[PBEsol] magnesium boronitride in P4/mmm: elastic stiffness coefficient c33 = 267.5 GPa, elastic stiffness coefficient c44 = 20.50 GPa, ν (Hill average) = 0.314, longitudinal acoustic velocity (polycrystalline average) = 8.172 km/s, speed of sound (shear waves, polycrystal) = 4.259 km/s, θD^el = 644.4 K
[PBEsol] GaBP₂ in P4̄m2: elastic stiffness coefficient c33 = 228.8 GPa, elastic stiffness coefficient c44 = 100.6 GPa, ν (Hill average) = 0.213, Vickers hardness HV from an empirical formula = 12.66 GPa, longitudinal acoustic velocity (polycrystalline average) = 7.749 km/s, speed of sound (shear waves, polycrystal) = 4.681 km/s
[HSE12s] magnesium antimonide (MgSb₂) in I4₁22: elastic stiffness coefficient c33 = 62.86 GPa, elastic stiffness coefficient c44 = 20.59 GPa, highest phonon frequency at q = 0 for the cell used in the calculation = 246.9 cm^-1, ν (Hill average) = 0.293
[PBEsol] intermetallic RhPt₄Au₄ in I4/mmm: elastic stiffness coefficient c33 = 278.8 GPa, elastic stiffness coefficient c44 = 70.95 GPa, highest phonon frequency at q = 0 for the cell used in the calculation = 181.5 cm^-1, mixing energy relative to Pt₅Au₄ and Rh₅Au₄ in the I4/mmm structure = 1.998 meV/atom, ν (Hill average) = 0.393, longitudinal acoustic velocity (polycrystalline average) = 3.923 km/s
[r²SCAN+rVV10] Ti₃S₂Se₄ in P3m1: elastic stiffness coefficient c33 = 40.03 GPa, elastic stiffness coefficient c44 = 13.10 GPa, ν (Hill average) = 0.222
[PBEsol] V₃Ti₃C₄Si₂ in P3m1: elastic stiffness coefficient c33 = 382.5 GPa, elastic stiffness coefficient c44 = 189.1 GPa, ν (Hill average) = 0.215, longitudinal acoustic velocity (polycrystalline average) = 9.114 km/s, speed of sound (shear waves, polycrystal) = 5.491 km/s, θD^el = 814.0 K
[PBEsol] Ba₂AsCl in R3̄m: elastic stiffness coefficient c33 = 32.86 GPa, elastic stiffness coefficient c44 = 18.80 GPa, ν (Hill average) = 0.260, longitudinal acoustic velocity (polycrystalline average) = 3.312 km/s, speed of sound (shear waves, polycrystal) = 1.887 km/s, θD^el = 190.8 K
[PBEsol] ordered Mg₀.₅Zn₀.₅Se in R3̄m: elastic stiffness coefficient c33 = 133.3 GPa, elastic stiffness coefficient c44 = 33.57 GPa, ν (Hill average) = 0.291, longitudinal acoustic velocity (polycrystalline average) = 4.755 km/s, speed of sound (shear waves, polycrystal) = 2.580 km/s, θD^el = 319.6 K
[PBEsol] niobium vanadium molybdenum carbide (Nb₂VMoC₄) in R3m: elastic stiffness coefficient c33 = 541.4 GPa, elastic stiffness coefficient c44 = 234.4 GPa, ν (Hill average) = 0.245, longitudinal acoustic velocity (polycrystalline average) = 8.781 km/s, speed of sound (shear waves, polycrystal) = 5.103 km/s, θD^el = 776.4 K
[PBEsol] intermetallic TaWCo₆ in P4/mmm: elastic stiffness coefficient c33 = 450.8 GPa, elastic stiffness coefficient c44 = 201.0 GPa, ν (Hill average) = 0.262, longitudinal acoustic velocity (polycrystalline average) = 6.234 km/s, speed of sound (shear waves, polycrystal) = 3.542 km/s, θD^el = 521.4 K
[r2SCAN] α-quartz silicon dioxide in P3₂21, at 4.5 GPa: elastic stiffness coefficient c33 = 152.4 GPa, elastic stiffness coefficient c44 = 62.25 GPa, ν (Hill average) = 0.203, longitudinal acoustic velocity (polycrystalline average) = 6.504 km/s, speed of sound (shear waves, polycrystal) = 3.969 km/s, θD^el = 577.4 K; vs experiment: SiO2 (P3221): transverse speed of sound 4.05 km/s (from the elastic constants, on a single crystal); SiO2 (alpha quartz, P3121) at ambient pressure: Poisson's ratio 0.084; SiO2 (quartz, P3121) at ambient pressure: longitudinal speed of sound 5.97 km/s (mean over crystal orientations); SiO2 (quartz, trigonal, P3121) at ambient pressure: C33 105.75 GPa (single crystal, 298 K); SiO2 (α (trigonal), P3121) at ambient pressure: C44 57.8 GPa (single crystal, 298 K); SiO2 (α-quartz, P3121) at ambient pressure: Debye temperature 570 K (298 K, from elastic constants)
[HISS] TiTa₂Si₃C₆ in P3m1: elastic stiffness coefficient c33 = 405.9 GPa, elastic stiffness coefficient c44 = 62.31 GPa, ν (Hill average) = 0.305, longitudinal acoustic velocity (polycrystalline average) = 7.342 km/s, speed of sound (shear waves, polycrystal) = 3.890 km/s, θD^el = 567.4 K
[HSE06] intermetallic TiRuAl₆ in P4/mmm: elastic stiffness coefficient c33 = 211.2 GPa, elastic stiffness coefficient c44 = 99.96 GPa, ν (Hill average) = 0.246, longitudinal acoustic velocity (polycrystalline average) = 7.460 km/s, speed of sound (shear waves, polycrystal) = 4.328 km/s, θD^el = 582.1 K
[PBEsol] Ge8S3Se4Te in R3m (remark: doubtful: it relaxed to a cell whose proportions differ from the given one's by over 8%): elastic stiffness coefficient c33 = 55.78 GPa, elastic stiffness coefficient c44 = 40.68 GPa, ν (Hill average) = 0.231, longitudinal acoustic velocity (polycrystalline average) = 4.114 km/s, speed of sound (shear waves, polycrystal) = 2.433 km/s, θD^el = 289.0 K
[HSE06] ZrTiAg in P4/mmm: elastic stiffness coefficient c33 = 141.2 GPa, elastic stiffness coefficient c44 = 74.77 GPa, ν (Hill average) = 0.303, longitudinal acoustic velocity (polycrystalline average) = 5.015 km/s, speed of sound (shear waves, polycrystal) = 2.667 km/s, θD^el = 331.1 K
[HSE06] intermetallic CaHf₂Pt₂ in I4/mmm: elastic stiffness coefficient c33 = 150.1 GPa, elastic stiffness coefficient c44 = 34.24 GPa, ν (Hill average) = 0.338, longitudinal acoustic velocity (polycrystalline average) = 3.882 km/s, speed of sound (shear waves, polycrystal) = 1.922 km/s, θD^el = 226.8 K